BaSrZr2O6 (space group No. 25), -3% [001] uniaxial strain / DFT-r2SCAN / calculated minimum vertical band gap: 3.970 eV
Hf4NbN5 (space group No. 166) / DFT-PBEsol / mean atomic volume: 11.2 Å^3/atom
CuI (space group No. 225) / PET-OMat-S (machine-learned potential) (remark: doubtful: it includes the strain energy of another functional's geometry) / E − E(P-3m1): 221.7 meV/atom
Mo3ReS4Se4 (space group No. 156), (0001) in-plane biaxial strain of -2.25%, no out-of-plane cell relaxation / vdW-DF2 / D(E) averaged from about 0.4 eV below to about 0.4 eV above EF: 0.250 states/eV per atom / spin polarisation near the Fermi level: 7.00 % / maximum local spin moment: 0.176 Bohr magnetons
CdP4 (space group No. 14), +0.75% [001] uniaxial strain / DFT-PBEsol / lattice parameter a: 5.211 Å / cell parameter along the b axis: 5.111 Å / unit-cell edge length c: 7.658 Å / ρ: 3.899 g/cm^3 / mean nearest-neighbour (NN) spacing: 2.273 Å / minimum first-shell distance around P: 2.186 Å [measured: CdP4 (P21/c): a = 5.27, b = 5.19, c = 7.66 Å (X-ray diffraction, on the paper's own axes); unstrained CdP4 (monoclinic, P21/c): density 3.9 g/cm³]
CrFeNi2 (space group No. 99) / DFT-PBE / mean atomic volume: 11.1 Å^3/atom
Mg3CdF8 (space group Cmmm) / DFT-PBEsol (remark: doubtful) / harmonic mean of the directional hole effective masses: 1.554 mₑ
SrAlP (space group No. 129) / DFT-PBE / formation enthalpy: -0.64 eV/atom
Ti3Zn5 (space group No. 123) / DFT-PBE / D(E) averaged from about 0.2 eV below to about 0.2 eV above EF: 0.802 states/eV per atom / spin polarisation near the Fermi level: -6.83 %
wurtzite AlP, -2.4% (11-20) biaxial strain / GFN1-xTB (tight binding) / ΔE vs. the undeformed cell: 10.69 meV/atom / half-trace of the in-plane stress tensor (compression negative): -3.320 GPa
Cu2SnS3 (space group Cc), -2% biaxial strain in the (001) plane / AM05 / calculated band-gap energy: 0.00 eV
NiW2 (space group Fm-3m) / DFT-PBEsol / formation enthalpy: 0.81 eV/atom